Simulation summary

tetragonal ZnAs2 [I4_122, #98] by HSE → calculated least direct gap 1.54 eV; vs lab value: ZnAs2 (monoclinic, P21/c): band gap 1.05 eV (exciton optical spectroscopy)
monoclinic Na6Hf2O7 [C2/c, #15] by r²SCAN → calculated least direct gap 3.76 eV
tetragonal KCuZnTe2 [I-4m2, #119] by HSE → calculated least direct gap 2.04 eV
rhombohedral Sm6OsO12 [R-3, #148] by r²SCAN (remark: 4f levels left out) → calculated least direct gap 0.26 eV